According to r²SCAN, LiMn3S4F2 (space group P-3m1) (-2% uniaxial strain along [11-20]) has a net magnetic moment μ of 1.20 Bohr magnetons per atom.

At the HSEsol level, Fe2RuZn3 (space group No. 123) (remark: doubtful: the cell isn't fully relaxed) shows a net magnetic moment μ of 1.08 Bohr magnetons per atom.

According to LDA, Sc2Mn3Ir (space group No. 166) (remark: doubtful) has a net magnetic moment μ of 0.00 Bohr magnetons per atom.

According to HSE06, NiRh2 (space group No. 139) (constrained to the IrRh2 lattice) has a net magnetic moment μ of 1.17 Bohr magnetons per atom.

According to HSE06, Ta5Fe (space group No. 123) has a net magnetic moment μ of 0.08 Bohr magnetons per atom.

According to HSE06+D3, CaMgVI6 (space group No. 149) ((0001)-plane biaxial strain: -1%) has a net magnetic moment μ of 0.33 Bohr magnetons per atom.

At the PBEsol level, Li2MnSnSe4 (space group No. 82) ((001)-plane biaxial strain: +1.5%) shows a net magnetic moment μ of 0.00 Bohr magnetons per atom.

At the HSE06 level, FeNiP (space group No. 189) shows a net magnetic moment μ of 0.99 Bohr magnetons per atom.

According to HSEsol, manganese ditelluride (space group No. 194) (remark: not the ground state) has a net magnetic moment μ of 1.09 Bohr magnetons per atom.

According to r²SCAN, ScCo4Zn (space group No. 216) (+4.5% strain along [111], no Poisson relaxation) has a net magnetic moment μ of 0.99 Bohr magnetons per atom.

At the r²SCAN level, LaAuMn2 (space group No. 160) (remark: not the ground state) shows a net magnetic moment μ of 1.92 Bohr magnetons per atom.

According to HSE06+D3(BJ), VSTe (space group No. 187) has a net magnetic moment μ of 0.40 Bohr magnetons per atom.

According to optB86b-vdW, Sr2Pd2Mn2Si3Ge (space group C2) has a net magnetic moment μ of 0.55 Bohr magnetons per atom.

At the SCAN+rVV10 level, wolframite nickel tungsten oxide (+1.5% biaxial strain parallel to (010), zero out-of-plane strain) (remark: not the ground state) shows a net magnetic moment μ of 0.33 Bohr magnetons per atom.

As measured, Fe0.5Ni0.5 (alloy, Fm-3m) has a saturation moment per atom of 1.65 μB (magnetisation). At the vdW-DF2 level, L10 NiFe (space group P4/mmm) shows a net magnetic moment μ of 1.62 Bohr magnetons per atom.

At the revTPSS level, VSeBr (space group No. 11) (at p = 4 GPa) shows a net magnetic moment μ of 0.67 Bohr magnetons per atom.

At the PBEsol level, MnCoTe (space group F-43m) (+1.5% uniaxial strain along [111]) shows a net magnetic moment μ of 1.33 Bohr magnetons per atom.

According to TASK, CuCo3Pt2 (space group No. 10) has a net magnetic moment μ of 1.17 Bohr magnetons per atom.

At the rVV10 level, LiScNiGe (space group No. 216) (constrained to the LiScNiSi lattice) shows a net magnetic moment μ of 0.00 Bohr magnetons per atom.

In the lab, CoPt (P4/mmm) shows a net moment of 1.2 μB/atom. At the HSEsol level, L10 CoPt (remark: doubtful: the cell isn't fully relaxed) shows a net magnetic moment μ of 1.37 Bohr magnetons per atom.

At the LDA level, iron diboride (space group No. 191) shows a net magnetic moment μ of 0.00 Bohr magnetons per atom.

According to PBEsol, Co2Pt2CuAl (space group No. 99) has a net magnetic moment μ of 0.53 Bohr magnetons per atom.

At the LDA+U+SOC level, PbMoF6 (space group No. 148) shows a net magnetic moment μ of 0.25 Bohr magnetons per atom.

At the HISS level, V2MoS5Te (space group No. 156) shows a net magnetic moment μ of 0.24 Bohr magnetons per atom.